DFT results

DFT-LDA predicts that HfGeO4 (space group Cmmm, no. 65) has a theoretical widest DOS gap near the Fermi level E_F of 1.386 eV and a theoretical gap between the highest occupied and lowest unoccupied levels of 1.386 eV.
DFT (PBEsol) predicts that Heusler ZrCo2Sn has an atomic volume of 14.9 A^3/atom. In the lab, it shows a volume of 15.13 Å³/atom (diffraction).
GLLB-SC gives a free-standing 2D crystal of BiSbS3 (space group R3m, no. 160) (2 layers) a theoretical minimum direct band gap of 1.243 eV.
DFT (PBE) gives AuCd3(111) surface (space group Pm-3m, no. 221) (9.8 Å film) a work function of 4.33 eV.
DFT-LDA gives a neutral W vacancy in WSe2 (space group P63/mmc) (under -1.2% of biaxial strain in the (0001) plane, 24-atom cell, W-rich) (remark: doubtful: it includes the strain energy of another functional's geometry) a formation enthalpy of 4.95 eV.
DFT (PBE) gives PdNiGeSi (space group Pmn21, no. 31) an atomic volume of 14.5 A^3/atom.
DFT (r2SCAN) predicts that the neutral N vacancy (V_N) in InN (space group F-43m, no. 216) (32-atom cell, In-rich) (remark: doubtful: it includes the strain energy of another functional's geometry) has a formation enthalpy of 1.52 eV.
DFT-LDA predicts that InTe(10-10) surface (space group P63/mmc, no. 194) (3.7 Å film) has a work function of 4.35 eV.
DFT (PBEsol) predicts that Ag2Ti2SiGe(100) surface (space group Pmn21, no. 31) (3.8 Å film) has a density of states within about 0.2 eV of the Fermi energy of 0.805 states/eV per atom.
DFT (r2SCAN) predicts that 211 MAX phase V2AlC has a lattice constant a of 2.885 angstrom and a c of 13.12 angstrom. As measured, it has a = 2.91, c = 13.1 Å (MAX phase, single crystal).
PET-OMAD-S (machine-learned potential) predicts that rock-salt TiN (space group Fm-3m) has an atomic volume of 9.3 A^3/atom. Measurements on it find a volume of 9.49 Å³/atom (diffraction).
rVV10 predicts that a sheet of MoPtS3Se (space group Pm) (2 layers) has a largest single-site spin moment (m_max) of 0.000 Bohr magnetons.
MS2 predicts that NaAgSc2TeSe3 (space group Pmmm) (remark: doubtful: it includes the strain energy of another functional's geometry) has a formation energy from the elements of -1.14 eV per atom.
DFT (PBE) gives Nb2O5(010) surface (space group Pmmn, no. 59) (19.5 Å film) an ionization energy of 5.83 eV. In the lab, Nb2O5 (phase not stated) shows an ionisation energy of 7.79 eV.
DFT-LDA predicts that Ni2B(101) surface (space group I4/mcm, no. 140) (8.0 Å film) has a density of states within about 0.2 eV of the Fermi energy of 0.613 states/eV per atom.
SevenNet-l3i5 (machine-learned potential) gives K2TaNbO6 (space group I4mm, no. 107) a formation energy from the elements of -2.55 eV per atom.